DFT results

According to r2SCAN+rVV10, monoclinic Li5BO4 (space group P2_1/m) has a volume of 7.5 Å³/atom.
According to r²SCAN, Y2Ni2BiSb (space group Cm) has a volume of 21.7 Å³/atom.
According to r2SCAN+rVV10, monoclinic thallium bismuth selenide (Tl3Bi2Se5) (space group C2/m) has a volume of 28.7 Å³/atom.
According to GGA-PBE, tetragonal calcium sulphate (space group I4_1/a) has a volume of 11.9 Å³/atom. Experimentally, CaSO4 (Cmcm) has a volume of 12.73 Å³/atom (diffraction).
According to GGA-PBE, hexagonal Ba3Ti3O6(BO3)2 (space group P-62m) has a volume of 13.1 Å³/atom. As measured, it has a volume of 13.03 Å³/atom (diffraction).
At the r²SCAN level, orthorhombic lanthanum tin silicide (La3Sn2Si) (space group Cmcm) shows a volume of 30.2 Å³/atom.
At the r2SCAN+U level, K2NiPdF6 (space group Fm-3m) shows a volume of 14.2 Å³/atom.
According to r2SCAN+rVV10, YFeSi (space group P4/nmm) (no spin) has a volume of 17.4 Å³/atom.
According to r²SCAN, monoclinic lithium copper vanadium oxide (Li3Cu3V2O8) (space group Pm) has a volume of 10.9 Å³/atom.
According to r2SCAN+rVV10, monoclinic strontium hexahydroxocuprate(II) (space group P2_1/c) has a volume of 9.3 Å³/atom. As measured, Sr2Cu(OH)6 (P21/c) has a volume of 9.61 Å³/atom (296 K, diffraction).
At the r2SCAN+rVV10 level, tetragonal sodium tin chloride (NaSn2Cl5) (space group I4/mcm) shows a volume of 25.5 Å³/atom.
At the r²SCAN level, tetragonal CsGdSiO4 (space group I-4) shows a volume of 22.5 Å³/atom.
According to GGA-PBEsol, cubic silver bismuth disulfide (space group Fd-3m) has a volume of 21.3 Å³/atom. In the lab, AgBiS2 (P-3m1) shows a volume of 22.79 Å³/atom (diffraction).
According to r²SCAN, Cs2ThI3Cl3 (space group P21) has a volume of 45.1 Å³/atom.
According to r²SCAN, tetragonal intermetallic Zr2TiAg2 (space group I4/mmm) has a volume of 19.4 Å³/atom.
At the r²SCAN level, monoclinic sodium chromium vanadium sulfide (NaCr4VS8) (space group Cm) shows a volume of 18.3 Å³/atom.